First-principles data

Q: What does optB88-vdW give for Ga2PSb (P3m1) (+1% uniaxial strain along [1-100], other dimensions held)?
A: The density of states N(E) averaged over approximately E_F ± 0.2 eV is 0.043 states/eV per atom.

Q: What does rev-vdW-DF2 give for trigonal TiZrSe4 (P-3m1)?
A: The heat of formation is -1.27 eV per atom.

Q: What does DFT (PBEsol) give for Ba2P (Fm-3m)?
A: The Debye characteristic temperature from elastic data is 153.9 K.

Q: What does rVV10 give for hexagonal TiSe2 (P63mc) ((0001) biaxial strain, ε = -1.6%)?
A: The wavenumber of the lowest-lying optical phonon at the Brillouin zone centre (negative if imaginary) is 20.81 cm^-1.

Q: What does DFT (PBEsol) give for NaRbAu2 (P4/mmm)?
A: The bulk modulus B is 23 GPa.

Q: What does HSE06 hybrid DFT give for Ca3N2 (P-3m1) (+1.2% biaxial strain in the (10-10) plane)?
A: The lattice constant c is 6.710 angstrom, the mass per unit volume is 2.831 g/cm³, the avg. NN distance r_NN is 2.395 angstrom, the shortest bond length from Ca to its first coordination sphere is 2.327 angstrom, the longest Ca bond length in the first coordination shell is 2.776 angstrom and the strain perpendicular to the (10-10) plane is -1.384 %.
Experiment gives unstrained Ca3N2 (cubic, Ia-3) a density of 2.54 g/cm³.

Task: estimate the DFT (PBEsol) result for cubic HfRuIrIn (F-43m).
Answer: heat of formation -0.60 eV per atom

Q: What does r2SCAN meta-GGA give for orthorhombic Pd3Bi (Pmmn) (at the lattice parameters of Pd3Sn)?
A: The avg. NN distance r_NN is 2.770 angstrom and the mean bond length between the Bi site and its 12 nearest neighbours is 2.834 angstrom.

Task: estimate the DSH result for orthorhombic InAl3P4 (Amm2) (at 1.5 GPa).
Answer: theoretical VBM–CBM gap 2.14 eV

Task: estimate the PBE0+SOC result for rhombohedral Cd7S2Te5 (R3m).
Answer: theoretical VBM–CBM gap 1.28 eV

Task: estimate the HSE06 hybrid DFT result for Nb2InB2 (Cmmm).
Answer: density of states N(E) averaged over approximately E_F ± 0.2 eV 0.488 states/eV per atom, isotropic shear modulus μ (Hill approximation) 88.47 GPa, aggregate Young's modulus Y (VRH) 224.7 GPa, ν (Hill average) 0.270, longitudinal sound speed in the polycrystalline material 5.993 km s⁻¹ and transverse acoustic velocity v_T in polycrystalline form 3.365 km s⁻¹

Task: estimate the revM11 result for rhombohedral InAl5P6 (R3) (at the lattice parameters of InGa5P6).
Answer: theoretical VBM–CBM gap 7.01 eV

Task: estimate the MACE-MPA-0 (machine-learned potential) result for Na2TaBiO6 (R3) (+0.8% biaxial strain in the (10-10) plane).
Answer: strain energy 1.158 meV per atom and ⟨σ_∥⟩ (tension positive) 1.757 GPa

Q: What does mBEEF give for La2MgO2 (I4/mmm)?
A: The cell volume per atom is 24.1 Å3/atom.

Task: estimate the DFT (PBEsol) result for monoclinic ScGaAu2O6 (P2/m).
Answer: cell volume per atom 12.1 Å3/atom

Q: What does PBEsol+D3(BJ) give for tetragonal BaAl2Te4 (I422)?
A: The cell volume per atom is 32.4 Å3/atom.
In the lab, BaAl2Te4 (P4/nbm) shows a volume of 34.77 Å³/atom (diffraction).